Formula, Symmetry, System, Theory, Remark, Result, observed
CdHgIn2Al2O8, Pm, -1.6% equibiaxial strain in (001), DFT (PBE), -, volume 12.6 Å³/atom, -
Sc2AlInN4, Pmm2, -, DFT (PBEsol), -, lowest optical phonon at the zone centre (negative if imaginary) -101.7 cm⁻¹; mean electronic relative permittivity 8.531; long-wavelength refractive index (mean over directions) 2.921, -
SiGe, R-3m, +1% biaxial strain in the (0001) plane, DFT (PBEsol), -, "energy relative to the unstrained cell 2.531 meV/atom; mean in-plane stress, positive in tension 1.869 GPa", -
Mg5Sn2O7, C2/m, -, DFT (PBEsol), doubtful, hole mass (harmonic mean over directions) 1.279 m_e, -
AgCuCl2, R3m, at 1.5 GPa, DFT (PBEsol), without LO-TO splitting, highest zone-center phonon 283 cm-1, -
Ga2PAs, R3m, in the unit cell of In2PAs, PET-OMat-S (machine-learned potential), -, lowest optical phonon at the zone centre (negative if imaginary) 73.80 cm⁻¹, -
PdAuAg2, Pmm2, -, EAM (force field), -, bulk modulus 142 GPa, -
Sn3Bi2, Pn-3m, -, DFT (PBEsol), "doubtful: the k-mesh, or the interpolation on it, may be too coarse", density of states within about 0.2 eV of the Fermi level 0.303 states/eV per atom, -
LaYAl2O6, I-42m, -2.4% uniaxial strain parallel to [100], DFT (PBEsol), -, volume 10.3 Å³/atom, -
NaBiTi2O6, P4mm, +1% equibiaxial strain in (001), DFT (LDA), -, volume 11.7 Å³/atom, -
cubic CdS, F-43m, pressure: 8 GPa, GW (G₀W₀@PBE), -, calculated smallest direct gap 2.408 eV, "CdS (sphalerite, F-43m) at ambient pressure: band gap = 2.42 eV (298 K)"
wurtzite AlSb, P63mc, -, DFT (LDA), -, shear modulus (Hill average) 29.59 GPa; Young's modulus (Hill average) 75.57 GPa; elastic constant C11 100.0 GPa; elastic constant C12 39.16 GPa; elastic constant C13 28.22 GPa, "AlSb (F-43m): shear modulus = 31.9 GPa; AlSb (zincblende, F-43m): Young's modulus = 79.4 GPa (isotropic polycrystal average)"
Sn2CSiO8, Cmmm, -, DFT (PBE), -, density of states within about 0.4 eV of the Fermi level 0.102 states/eV per atom, -
thiospinel CoNi2S4, Fd-3m, +1% biaxial strain in the (100) plane, DFT (PBE), -, calculated band gap 0.00 eV, "unstrained CoNi2S4 (spinel, Fd-3m): band gap = 0 eV (metallic, no gap)"
Cu3PAs, P-6m2, -, DFT (PBEsol), -, volume 16.8 Å³/atom, -
Sc3In2N5, R-3m, -, DFT (PBEsol), -, electron effective mass 0.59 m_e, -
La2IrIn8, P4/mmm, -, SCAN, -, volume 24.9 Å³/atom, "volume = 24.79 Å³/atom (293 K, diffraction)"
NbCo2Ge, Fm-3m, pressure: 8 GPa, DFT (PBEsol), -, magnetic moment 0.39 μB/atom, -
LaPd5, P6/mmm, -, SevenNet-l3i5 (machine-learned potential), -, volume 18.9 Å³/atom, volume = 17.97 Å³/atom (diffraction)
AgCuNiSn, R3m, -, DFT (LDA), -, density of states within about 0.2 eV of the Fermi level 0.423 states/eV per atom, -
VTaO4, Cmmm, -, MACE-MPA-0 (machine-learned potential), -, volume 11.6 Å³/atom, -
CdMnTe2, Cm, "+1.5% strain along [010], no Poisson relaxation", DFT (PBEsol), -, magnetic moment 0.00 μB/atom, -
ZrTaC2, P-3m1, -, PET-OMat-S (machine-learned potential), -, formation energy -0.79 eV/atom, -
BaSrCa2Sn2, Pmn21, sheared by +3.6% between the [001] and [100] axes, DFT (PBEsol), doubtful: the gap is so narrow that the bands may be inverted, electron effective mass 0.19 m_e, -
TiSiC2, P3m1, -, DFT (PBEsol), doubtful, electron effective mass 0.84 m_e, -
ZrSnS4, -, "2D sheet, in-plane uniaxial ε = +2%, ⊥ shortest lattice translation, other dimensions kept constant", DFT (LDA), doubtful: the gap is so narrow that the bands may be crossed or inverted, calculated smallest direct gap 0.740 eV, -
TiBr4, C2/c, -2.4% equibiaxial strain in (001), r2SCAN+D3(BJ), -, calculated band gap 1.82 eV, -
ScAg3C, Pm-3m, -, PET-OMat-S (machine-learned potential), -, shear modulus (Hill average) 25.51 GPa; Young's modulus (Hill average) 70.42 GPa; elastic constant C11 142.1 GPa; elastic constant C12 76.04 GPa; elastic constant C44 21.44 GPa, -
KCdSb, P4/nmm, "under biaxial strain of +3% in the (001) plane, other dimensions fixed", DFT (PBE), -, calculated band gap 0.00 eV, -
LiSrGaP2, I-4m2, -1% uniaxial strain parallel to [110], SevenNet-l3i5 (machine-learned potential), -, "energy relative to the unstrained cell 0.340 meV/atom; uniaxial stress, positive in tension -0.554 GPa", -
HfSeTe, -, "2D sheet, in-plane εxx = εyy = +4.8%", DFT (PBEsol), -, "energy relative to the unstrained cell 35.08 meV/atom; mean in-plane stress, positive in tension 2.690 N/m", -
NbTi3Si3Ge, Pm, "+2% strain along [100], no Poisson relaxation", DFT (PBEsol), -, mean distance to the nearest neighbour 2.577 Å; shortest distance from Ti to its first shell of neighbours 2.520 Å; longest distance from Ti to its first shell of neighbours 3.155 Å, -